Within HSE, HfSnTe4 in I-4 is found to have a theoretical minimum direct band gap of 1.173 eV. CoPd2Ni in P4/mmm was studied in HISS (remark: doubtful: it relaxed to a cell whose proportions differ from the given one's by over 8%), where its lowest optical-branch frequency at the BZ center (negative for an imaginary mode) equals 110.6 cm-1. Within HSE, AlRuTa in Imma is found to have a theoretical bandgap energy of 0.00 eV. Na3As-type K3As in P63/mmc was studied in PET-OMat-S (machine-learned potential), where its average volume per atom equals 38.7 A^3/atom. Experiment gives it a volume of 36.99 Å³/atom (diffraction). Within GGA-PBEsol, Mg2ZnSSe2 in P3m1 is found to have a lowest optical-branch frequency at the BZ center (negative for an imaginary mode) of 29.73 cm-1. calcium zinc oxysulfide in P6₃mc was studied in HSE, where its formation energy per atom equals -1.98 eV per atom. cadmium cyanamide in R-3m was studied in PET-OMat-S (machine-learned potential), where its average volume per atom equals 13.7 A^3/atom. In the lab, CdCN2 (R-3m) shows a volume of 13.10 Å³/atom (diffraction). Within HSE, ZnRbSb in P6₃/mmc is found to have a mass density of 4.411 g/cc, a mean NN distance of 3.051 Å, a lattice parameter a of 4.572 Å, a c lattice constant of 11.34 Å and an average Rb-site bond length (12 nearest neighbors) of 3.873 Å. Experimentally, it has a = 4.547 Å (single crystal, 100 K, single-crystal X-ray diffraction).